* hexagonal Sc6RhAs2 in P-62m, (10-10)-oriented surface, 12.7 Å thick film: SevenNet-0 (machine-learned potential) E_surf 0.8 J/m²
* Cs4HgP2 in R-3m: DFT (LDA) calculated smallest valence-to-conduction band gap at the same k-point 0.885 eV
* cubic Lu4Rh7Ge6 in Im-3m, neutral interstitial Rh, 34-atom cell, μi = μi(pure element): DFT (PBEsol) E_form 2.8 eV
* Ca2Zn4AlGe3 in P-4m2, neutral Ge vacancy (4-fold site), 40-atom cell, from the pure elements: DFT (r2SCAN) E_form 1.2 eV
* trigonal BeZnTe2 in P3m1: DFT (r2SCAN) directionally averaged hole effective mass (harmonic mean) 0.333 m₀
* Mg3Ga2O6 in R3m, neutral Mg vacancy (site 1 of 3), 33-atom cell: DFT (PBEsol) M_tot per cell 2 Bohr magnetons, largest on-site spin moment 0.467 Bohr magnetons
* hexagonal TaMo3C2N2 in P-6m2: DFT (r2SCAN) density of electronic states g(E) within roughly 0.4 eV on either side of the Fermi level 0.248 states/eV per atom
* trigonal YScSe2 in P-3m1, (11-20)-oriented surface, 9.5 Å thick film: HISS work function φ 2.7 eV
* β-MgMoO4, Co-on-Mg substitution (site 2 of 2), on 1 of 8 sublattice sites: r2SCAN+rVV10 M_tot per cell 3 Bohr magnetons, largest on-site spin moment 2.619 Bohr magnetons
* hexagonal YAuSi in P-6m2, neutral Au vacancy defect, 36-atom simulation cell: DFT (r2SCAN) density of electronic states g(E) within roughly 0.4 eV on either side of the Fermi level 0.524 states/eV per atom
* YRh2Bi2 in Pmmn: TM (remark: doubtful: it includes the strain energy of another functional's geometry) E_form -0.5 eV atom⁻¹
* Y2FeGa6, (111) film, approximately 15 Å thick, indexed in the ordered unit cell, with In on the outermost Ga sites: hybrid DFT (HSE06) density of electronic states g(E) within roughly 0.2 eV on either side of the Fermi level 0.222 states/eV per atom, spin polarization P close to the Fermi level -7.28 %, largest on-site spin moment 2.851 Bohr magnetons
* monoclinic Ta16AgAu in C2/m: EAM (force field) isotropic shear modulus μ (Hill approximation) 62.28 GPa, aggregate Young's modulus Y (VRH) 167.0 GPa, highest phonon frequency at q = 0 for the cell used in the calculation 168.6 cm^-1, formation energy referenced to the I4/mmm phases of Ta8Au and Ta8Ag -1.336 meV/atom, νH 0.340, vL (polycrystal) 3.978 km s⁻¹
* trigonal Sr3Bi2 in P-3m1, (11-20)-oriented surface, 5.6 Å thick film: hybrid DFT (HSE06) IP 3.5 eV
* monoclinic EuLaI4 in C2/c, Ti-on-Eu substitution, on 1 of 4 sublattice sites: DFT (PBEsol) spin polarization P close to the Fermi level 58.32 %, M_tot per cell 23.67 Bohr magnetons, largest on-site spin moment 6.940 Bohr magnetons
* ZrW2MoS8 in Cm: HSE03 density of electronic states g(E) within roughly 0.4 eV on either side of the Fermi level 0.192 states/eV per atom
* TiAgCuAl9 in P4mm, Cd substituting for Al (next to 8 Al, 2 Cu and 2 Ti), 1 in 36: DFT (r2SCAN) density of electronic states g(E) within roughly 0.4 eV on either side of the Fermi level 0.379 states/eV per atom
* Sr3LaNi8 in R3m: SevenNet-0 (machine-learned potential) bulk modulus 88 GPa
* tetragonal ordered W0.5Mo0.5Al in P4mm: DFT (PBEsol) density of electronic states g(E) within roughly 0.4 eV on either side of the Fermi level 0.530 states/eV per atom
* tetragonal Ca2MgNi2 in P4/mbm, neutral Mg vacancy defect, 30-atom simulation cell: SCAN+rVV10 density of electronic states g(E) within roughly 0.4 eV on either side of the Fermi level 0.625 states/eV per atom
* UPt3 in P63/mmc: r2SCAN-L density of electronic states g(E) within roughly 0.2 eV on either side of the Fermi level 1.935 states/eV per atom, spin polarization P close to the Fermi level 18.56 %, largest on-site spin moment 0.328 Bohr magnetons; vs lab value: ordered moment = 0.02 μB (for U, neutron scattering)
* orthorhombic Ba2Ga3Sn5 in C222, Sb-on-Sn substitution (site 1 of 4), on 1 of 15 sublattice sites: optB88-vdW density of electronic states g(E) within roughly 0.4 eV on either side of the Fermi level 0.422 states/eV per atom
* tetragonal Y4AgZn in P4/mmm, (1 1 0)-oriented surface, 12.5 Å thick film: optB86b-vdW (remark: doubtful: it includes the strain energy of another functional's geometry) E_surf 1.1 J/m²
* Ti5IrGa2 in I4/mmm, neutral Ga vacancy, 32-atom cell: MGGAC density of electronic states g(E) within roughly 0.4 eV on either side of the Fermi level 0.806 states/eV per atom